| Formula | Symmetry | System | Method | Remark | Result | measured |
|---|---|---|---|---|---|---|
| CeCl₆Cs₂Na | Fm3̄m | Rb_Cs defect, substituted fraction x = 1/8 | r²SCAN0 | doubtful | calculated widest gap in the density of states around E_F 5.987 eV | CeCl6Cs2Na (Fm-3m): optical gap = 3.52 eV (nanostructure, UV-vis absorption) |
| CuInSiTe₄ | I4̄ | - | HISS | - | calculated widest gap in the density of states around E_F 2.131 eV; calculated electronic gap between occupied and empty levels 2.131 eV | - |